DFT results

[r2SCAN+D3] alpha-tin (Fd-3m, cubic) (remark: without LO-TO splitting): highest zone-center phonon frequency = 192 cm⁻¹ [lab value: Sn (alpha (diamond cubic), Fd-3m): highest zone-centre phonon 196.7 cm⁻¹ (film, 300 K, Raman mapping)]
[BLYP] tetragonal bismuth oxide iodide (remark: it relaxed far from the starting structure; without LO-TO splitting): highest zone-center phonon frequency = 434 cm⁻¹
[r2SCAN+U] CuCrO2 (R-3m) (remark: without LO-TO splitting): highest zone-center phonon frequency = 703 cm⁻¹ [lab value: highest zone-centre phonon 702.7 cm⁻¹ (3-layer polytype, powder, Raman)]
[revPBE+D3] m-gallium(II) telluride (remark: without LO-TO splitting): highest zone-center phonon frequency = 282 cm⁻¹ [lab value: highest zone-centre phonon 280 cm⁻¹ (monoclinic layered, 300 K, Raman spectroscopy)]
[LDA] thiospinel zinc thiochromite (remark: without LO-TO splitting): highest zone-center phonon frequency = 405 cm⁻¹
[HSE06] ZnTe (F-43m) (remark: without LO-TO splitting): highest zone-center phonon frequency = 174 cm⁻¹ [lab value: highest zone-centre phonon 176.8 cm⁻¹ (inelastic neutron scattering at room temperature)]
[BEEF-vdW] CoSb3 (Im-3) (remark: without LO-TO splitting): highest zone-center phonon frequency = 250 cm⁻¹ [lab value: highest zone-centre phonon 275 cm⁻¹ (skutterudite, highest infrared-active F_u mode, far-infrared spectroscopy)]
[RPBE] rocksalt lanthanum monosulfide (Fm-3m, cubic) (remark: without LO-TO splitting): highest zone-center phonon frequency = 241 cm⁻¹
[HSEsol] YAG (yttrium aluminum garnet) (remark: without LO-TO splitting): highest zone-center phonon frequency = 883 cm⁻¹ [lab value: highest zone-centre phonon 857 cm⁻¹ (garnet, powder, 300 K, Raman spectroscopy)]
[AM05] NaCl-type lithium hydride (remark: without LO-TO splitting): highest zone-center phonon frequency = 611 cm⁻¹ [lab value: highest zone-centre phonon 592.4 cm⁻¹]
[SCAN] monoclinic gallium sesquisulfide (Cc, monoclinic) (remark: without LO-TO splitting): highest zone-center phonon frequency = 405 cm⁻¹ [lab value: highest zone-centre phonon 407 cm⁻¹ (powder, Raman scattering)]
[rev-vdW-DF2] MgO (Fm-3m) (remark: without LO-TO splitting): highest zone-center phonon frequency = 382 cm⁻¹ [lab value: highest zone-centre phonon 396 cm⁻¹ (rocksalt, single crystal, 300 K, infrared spectroscopic ellipsometry)]